{"formula": "Cd2Cu4Ge2SSeTe6", "sg": "#8", "xc": "N12", "remark": "doubtful: so small a gap may close between the k-points", "calculated band gap [eV]": 0.04}
{"formula": "SnGe8Si3", "sg": "P3m1", "xc": "revPBE0", "calculated band gap [eV]": 0.87}
{"formula": "CoScZn", "sg": "#74", "case": "biaxial ε∥ = -2%, (100) plane", "xc": "DFT-PBEsol", "calculated band gap [eV]": 0.00}
{"formula": "orthorhombic chromium monoboride", "xc": "rev-vdW-DF2", "calculated band gap [eV]": 0.00, "lab value": "band gap = 0 eV (orthorhombic, Bf type, metallic, no gap)"}
{"formula": "tetragonal calcium titanate perovskite", "xc": "revTPSS", "calculated band gap [eV]": 2.49, "lab value": "CaTiO3 (Pnma): band gap = 3.4 eV"}
{"formula": "hexagonal Sb2Te", "sg": "P-3m1", "case": "-3% uniaxial strain along [11-20]", "xc": "HSE06+D3(BJ)", "calculated band gap [eV]": 0.00}
{"formula": "LiNi5P", "sg": "#123", "case": "under uniaxial strain of +4.5% in the [110] direction", "xc": "DFT (LDA)", "calculated band gap [eV]": 0.00}
{"formula": "Ru7Rh2Ni", "sg": "P3m1", "case": "-4.5% biaxial strain in the (0001) plane, other dimensions held", "xc": "MS-B86bl", "calculated band gap [eV]": 0.00}
{"formula": "Cs2O2Pb", "sg": "#2", "xc": "OFR2", "calculated band gap [eV]": 1.86}
{"formula": "HfN5Zr4", "sg": "#139", "case": "+2.4% biaxial (001) strain at constant perpendicular cell length", "xc": "DFT (r2SCAN)", "calculated band gap [eV]": 0.00}
{"formula": "CaGePd3", "sg": "#74", "xc": "r²SCAN+rVV10", "calculated band gap [eV]": 0.00}
{"formula": "CsF6LuZn", "sg": "#149", "case": "lattice parameters set to CsScZnF6 values", "xc": "MGGAC", "calculated band gap [eV]": 6.39}
{"formula": "AsF4", "sg": "#1", "xc": "HSE06+D3(BJ)", "calculated band gap [eV]": 6.47}
{"formula": "SnO", "sg": "I4/m", "xc": "MS-B86bl", "calculated band gap [eV]": 1.11, "lab value": "SnO (P4/nmm): band gap = 0.7 eV"}
{"formula": "C3H5N3O4", "sg": "#9", "case": "at a pressure of 1.5 GPa", "xc": "DD-r²SCANH", "calculated band gap [eV]": 6.94}
{"formula": "MgO4Sn3", "sg": "#107", "case": "lattice parameters set to CdSn3O4 values", "xc": "HSE06+D3(BJ)", "calculated band gap [eV]": 1.89}
{"formula": "AgGeInSe4", "sg": "#82", "xc": "hybrid DFT (HSE06)", "calculated band gap [eV]": 1.93, "lab value": "AgGeInSe4 (tetragonal): band gap = 1.58 eV"}
{"formula": "Al4As5B", "sg": "#119", "xc": "r²SCANh", "calculated band gap [eV]": 1.70}
{"formula": "Tl2Se", "sg": "P-3m1", "case": "on the lattice of In2Se", "xc": "hybrid DFT (HSE06)", "calculated band gap [eV]": 0.00}
{"formula": "AlGeLiO6Si", "sg": "#3", "case": "biaxial ε∥ = +0.5%, (010) plane", "xc": "GW (G0W0@HSE06)", "calculated band gap [eV]": 7.98}
{"formula": "C9F5N", "sg": "P-1", "xc": "rev-vdW-DF2", "calculated band gap [eV]": 2.69}
{"formula": "CaB4O7", "sg": "Cmcm", "xc": "DFT (LDA)", "calculated band gap [eV]": 6.51}
{"formula": "Cl5CsFTcTl", "sg": "#105", "xc": "HISS", "remark": "doubtful: the run may have ended in a false, metastable or unconverged electronic or spin state", "calculated band gap [eV]": 0.00}
{"formula": "BaBi2", "sg": "#63", "xc": "BLYP", "calculated band gap [eV]": 0.00}
{"formula": "Cd2Hg3S5", "sg": "#160", "case": "under uniaxial strain of +1.2% in the [1-100] direction", "xc": "hybrid DFT (HSE06)", "calculated band gap [eV]": 0.91}
{"formula": "In2Ir", "sg": "#225", "xc": "hybrid DFT (HSE06)", "calculated band gap [eV]": 0.00}
{"formula": "chalcopyrite silver indium sulfide", "case": "under uniaxial strain of -1.5% in the [110] direction", "xc": "r²SCAN-L", "calculated band gap [eV]": 0.71, "lab value": "unstrained AgInS2 (chalcopyrite, I-42d): band gap = 1.87 eV (300 K)"}
{"formula": "HgIn4Sb4Se", "sg": "#160", "case": "under uniaxial strain of +0.8% in the [11-20] direction", "xc": "hybrid DFT (HSE06)", "calculated band gap [eV]": 0.16}
{"formula": "Hf2O8Pb2Zr", "sg": "#12", "xc": "evGW0@PBEsol", "calculated band gap [eV]": 4.66}
{"formula": "C6H6F8O6", "sg": "#15", "case": "at a pressure of 4 GPa", "xc": "DD-r²SCANH", "calculated band gap [eV]": 9.33}
{"formula": "AsGeSe", "sg": "#52", "case": "biaxial ε∥ = +1.5%, (001) plane", "xc": "CAM-B3LYP", "calculated band gap [eV]": 4.93}
{"formula": "tungsten", "sg": "#139", "xc": "hybrid DFT (HSE06)", "calculated band gap [eV]": 0.00, "lab value": "W (Im-3m): band gap = 0 eV (a metal, no gap)"}